HfSn2O6 in P-31m / vdW-DF3-opt1 / wavenumber of the lowest-lying optical phonon at the Brillouin zone centre (negative if imaginary): 95.28 cm-1
IrCu2 in P-3m1 / PET-MAD-S 1.6 (machine-learned potential) / formation energy from the elements: 0.06 eV per atom
In2SbSe in P4/mmm / PBEsol / elastic tensor component C33: 130.3 GPa / elastic tensor component C44: 22.86 GPa / VRH Poisson's ratio: 0.296 / longitudinal wave velocity of the polycrystalline aggregate: 3.739 km/s / S-wave velocity of the polycrystalline material: 2.012 km/s / elastic Debye temperature θ_D: 226.1 K
Cu3GaHf2 in R-3m / PBEsol / magnetic moment per atom: 0.24 μ_B/atom
AlCaNiSi2 in I-4m2 / HSE06 / elastic tensor component C33: 224.0 GPa / elastic tensor component C44: 72.79 GPa / VRH Poisson's ratio: 0.237 / longitudinal wave velocity of the polycrystalline aggregate: 7.123 km/s / S-wave velocity of the polycrystalline material: 4.182 km/s / elastic Debye temperature θ_D: 543.0 K
ScSiY in I4/mmm / PBEsol / electronic DOS in a window of about ±0.2 eV centered on the Fermi energy: 1.302 states/eV per atom / G_H: 49.93 GPa / aggregate Young's modulus Y (VRH): 123.2 GPa / elastic tensor component C11: 120.8 GPa / elastic tensor component C12: 55.86 GPa / elastic tensor component C13: 39.37 GPa
YGa2AlN4 in Pm / RS-DDH / theoretical bandgap energy: 2.62 eV
C49 HfSi2 in Cmcm, under 4 GPa / HSE06 / average volume per atom: 15.8 Å3/atom; vs measured: HfSi2 (Cmcm) at ambient pressure: volume = 16.23 Å³/atom (diffraction)
NaOSY in R-3m / r2SCAN / average volume per atom: 18.0 Å3/atom
AsCaRh in P-6m2 / SevenNet-l3i5 (machine-learned potential) / elastic tensor component C44: 26.63 GPa / VRH Poisson's ratio: 0.387 / longitudinal wave velocity of the polycrystalline aggregate: 4.335 km/s / S-wave velocity of the polycrystalline material: 1.860 km/s / elastic Debye temperature θ_D: 226.1 K
Ga2MgSe4 in Fd-3m, cell parameters taken from MgSc2Se4 / AM05 / theoretical bandgap energy: 0.43 eV; vs measured: unstrained Ga2MgSe4 (defect chalcopyrite-like, tetragonal, I-4): band gap = 2.96 eV (powder, 300 K, UV-Vis-NIR diffuse reflectance)
AuHf2Ni in P4mm, cell parameters taken from Ti2NiAu / r2SCAN / ρλ figure of merit for basal-plane transport: 11.42 10⁻¹⁶ Ω m² / ρ_0λ along c: 14.31 10⁻¹⁶ Ω m²
Fe3CoNi2 in P4/mmm / rVV10 / theoretical bandgap energy: 0.00 eV
InSiS3 in P-31m, -0.5% biaxial strain in the (0001) plane / r²SCAN+D4 / average volume per atom: 21.8 Å3/atom
Y2Br4ICl in Cm / r²SCAN+rVV10 (remark: doubtful) / electron effective mass m*: 0.97 m_e
H2In2O2SSe in Pm / PBEsol / G_H: 14.70 GPa / aggregate Young's modulus Y (VRH): 39.84 GPa / highest Γ-point phonon frequency of the simulation cell: 3300 cm-1 / energy of mixing ΔE_mix (reference states: InHOSe and InHOS, both in space group P21/m): 5.371 meV atom⁻¹ / VRH Poisson's ratio: 0.356 / longitudinal wave velocity of the polycrystalline aggregate: 3.693 km/s
Cr2V3 in Fmmm / HSE06 (remark: doubtful: it relaxed to a cell whose proportions differ from the given one's by over 8%) / electronic DOS in a window of about ±0.4 eV centered on the Fermi energy: 0.670 states/eV per atom
Cd4MgS2Te3 in Cm / r²SCAN+D3(BJ) / theoretical bandgap energy: 1.25 eV
IrRh4Al5 in P4/m / r2SCAN / average volume per atom: 13.2 Å3/atom
Br6Cu2Ti in R-3 / rVV10 (remark: doubtful) / hole effective mass (harmonic mean over directions): 0.886 m_e
Br2CdCl2I2IrRb in P1 / r2SCAN / average volume per atom: 34.9 Å3/atom
IBr in P21/c, at 4 GPa / HSE06+D3(BJ) / average volume per atom: 29.6 Å3/atom
Ni2PtSi2 in P4/mbm / PBEsol+DMFT / largest paramagnetic-state d-shell local moment at long times: 0.000 Bohr magnetons / largest instantaneous d-shell magnetic moment: 0.945 Bohr magnetons / effective mass enhancement: 1.083
Hf2Sn in Cmmm / HSE06 / theoretical bandgap energy: 0.00 eV